First-principles data

GGA-PBE gives trigonal Sn2Si3Ge3C2 (No. 156) a density ρ of 4.757 g/cm3, an average distance from each atom to its closest neighbor of 2.204 Å, an a of 3.776 Å, a c-axis length of 15.93 Å, a mean nearest-neighbour (NN) distance of carbon for a coordination number of 4 of 2.177 Å and a mean nearest-neighbour (NN) distance of germanium for a coordination number of 4 of 2.465 Å.
GGA-PBE gives diaspore-type HGaO2 (remark: doubtful: it includes the strain energy of another functional's geometry) an E_f of -1.52 eV/atom. When it is measured, the formation enthalpy is -705.1 kJ/mol (powder, from solubility measurements and heat-capacity entropy).